Cr3Sn (space group Pm-3n) / MACE-MPA-0 (machine-learned potential) / formation enthalpy: 0.3 eV per atom
Fe3SnTe2 (space group #194) / rVV10 / formation enthalpy: 0.1 eV per atom
VSnNbS6 (space group #8) / DFT (LDA) (remark: doubtful: the smearing may have much effect on the result) / near-Fermi-level density of states (DOS, window half-width ≈ 0.2 eV): 0.479 states/eV per atom / spin polarisation near the Fermi level: 22.21 % / maximum local spin moment: 0.410 μB
VMoNi8 (space group #83) / r²SCAN+rVV10 / near-Fermi-level density of states (DOS, window half-width ≈ 0.2 eV): 1.103 states/eV per atom
TiCr2S6 (space group #12), uniaxial strain ∥ [010]: +1.5% / r²SCAN+rVV10 / near-Fermi-level density of states (DOS, window half-width ≈ 0.2 eV): 0.401 states/eV per atom / spin polarisation near the Fermi level: 51.49 % / maximum local spin moment: 2.546 μB / strain energy per atom: 1.407 meV per atom / uniaxial stress σ (positive in tension): 1.728 GPa
V2GaSi (space group #194) / PBEsol+DMFT / highest long-lived on-site d-electron moment in the paramagnetic (PM) phase: 0.342 μB / largest instantaneous d-electron local moment: 1.913 μB / mass enhancement m*/m: 1.382
IrCu4Ag (space group P3m1), +3% uniaxial strain along [11-20] / DFT (r2SCAN) / calculated E_g: 0.0 eV
C20H10N2 (space group #2), under 2 GPa pressure / PET-OMat-S+D3(BJ) (machine-learned potential) / V/N: 9 Å³/atom [experiment: C20H10N2 (P-1) at ambient pressure: volume 10.24 Å³/atom (100 K, diffraction)]